DFT results

At the PBEsol level, Pt2Si (I4/mmm) shows a resistivity at 300 K of 4.2 μΩ cm. When Pt2Si (I4/mmm) is measured, the resistivity is 35.2 μΩ cm (film, 295 K, four-point probe).
According to PBEsol, IrLi3H2 (P-3m1, no. 164) has a resistivity at 300 K of 19.5 μΩ cm.
According to r²SCAN, YMgHgIn (F-43m) has a resistivity at 300 K of 25.1 μΩ cm.
According to r²SCAN, Zn2NiLi (Fm-3m, no. 225) has a resistivity at 300 K of 5.3 μΩ cm.